DFT results

ordered Zr0.5Ti0.5Se3 (space group Pm, #6) by LDA -> volume per atom 21.2 Å^3/atom
PtMo3Nb4 (space group Pmmm, #47) by HSEsol -> volume per atom 16.2 Å^3/atom
PbTiCa2O6 (space group Fm-3m, #225) by r²SCAN -> volume per atom 13.0 Å^3/atom
Sn3Fe2Mn (space group Cmmm, #65) by r²SCAN -> volume per atom 18.8 Å^3/atom
NaTaN2 (space group I-42d) by vdW-DF-C09 -> volume per atom 15.5 Å^3/atom
V3Ti3C5N (space group P4/mmm, #123) by r²SCAN+D3(BJ) -> volume per atom 9.3 Å^3/atom
CdRb2O2 (space group Ibam, #72) by HSE -> volume per atom 21.5 Å^3/atom
TiWSi2 (space group Pmn21) by rSCAN -> volume per atom 14.5 Å^3/atom
HfMoCN (space group Pmn21) by GGA-PBEsol -> volume per atom 11.2 Å^3/atom
SnCd2S2Te (space group P3m1, #156) by r²SCAN+D3(BJ) -> volume per atom 31.0 Å^3/atom
B-Ta2O5 by r²SCAN+rVV10+SOC -> volume per atom 11.8 Å^3/atom; vs measured: Ta2O5 (Pmmm): volume 12.73 Å³/atom (diffraction)
SnInF5 (space group Immm, #71) by r²SCAN -> volume per atom 20.5 Å^3/atom
HfO2 (space group Pca2_1, #29), -3% uniaxial strain along [010] by GGA-PBEsol -> volume per atom 10.7 Å^3/atom; vs measured: unstrained HfO2 (P21/c): volume 11.53 Å³/atom (diffraction)
As3BN4 (space group P-43m, #215) by PBEsol+SOC -> volume per atom 11.7 Å^3/atom
Ni2RhNb (space group P4/mmm, #123) by rSCAN -> volume per atom 12.9 Å^3/atom
B4N2PAs (space group R3m, #160), -0.5% uniaxial strain along [0001] by PET-MAD-S 1.6 (machine-learned potential) -> volume per atom 9.2 Å^3/atom